Calculated properties

r²SCAN+rVV10 gives hexagonal ZrTe₂ [P6₃mc] a formation energy per atom of -1.05 eV atom⁻¹. Experimentally, ZrTe2 (P-3m1) has a formation enthalpy of -294.1 kJ/mol (powder, 298.15 K, fluorine combustion calorimetry).
r²SCAN+rVV10 gives C11H6O3 [C2/c] an E_above_hull of 274 meV per atom, an atomization energy per atom of 5.57 eV atom⁻¹ and a density of 1.55 g/cm^3.
r²SCAN predicts that monoclinic K₂TiO₂S [C2/c] has an E(VB) − E(VB−1) of 0.28 eV.
r²SCAN gives cubic CrCoRuSi [F4̄3m] a colour parameter L* of 77, a CIELAB a* of 0.00, a b* coordinate in CIELAB colour space of -7 and a CIELAB chroma of 7.
r²SCAN predicts that Ba2Sn3 [Cmce] has a mean Bader effective charge QB of Ba of 1.18 e and a mean Bader effective charge QB of Sn of -0.79 e.
r²SCAN predicts that trigonal Ge₃Si₂O(PO₄)₆ [P3̄1c] has a formation energy per atom of -2.33 eV atom⁻¹.
r²SCAN predicts that trigonal CsV₂AsO₈ [P3̄] has an unsigned quadrupole coupling constant (QCC) of V of 2.08 MHz, a highest ν_NQR(V) of 0.445 MHz, a principal component of the electric field gradient at the arsenic site of 0.194 ×10²¹ V/m², an EFG asymmetry (As) of 0.00, an unsigned quadrupole coupling constant (QCC) of As of 1.46 MHz and a highest ν_NQR(As) of 0.728 MHz.
r²SCAN predicts that monoclinic Sc₂RhGe₃ [Cm] has a ħω_p of 3.29 eV, a vF,rms of 3.75 ×10⁵ m/s, a λ × ρ0 of 18.5 ×10⁻¹⁶ Ω m², an ωp,min of 2.86 eV, a maximum plasma frequency of 3.74 eV and a ρλ product along the best axis of 15.1 ×10⁻¹⁶ Ω m².